Simulation summary

[r²SCAN] BaSnGeSbAs in #6: κ-weighted median phonon MFP (r2SCAN, BTE, 300 K) = 31.1 nm, 4ph scattering rate Γ_4ph normalised by the total rate for heat-carrying modes at 300 K (BTE with r2SCAN force constants) = 11.2 %
[strained cells' stresses (r2SCAN+D4)] MoPo2 in #194, temperature: 600, bands: hse06, carriers: electrons, doping: 19: longitudinal (P-wave) modulus fed into AMSET = 68 GPa
[r²SCAN] PdHg in #194: V/N = 21 Å³/atom; vs experimental value: PdHg (P4/mmm): volume 16.95 Å³/atom (diffraction)
[HSE06] KLu2CuO4 in #164: computed lowest direct bandgap = 4.26 eV, computed SOC-corrected band gap = 3.96 eV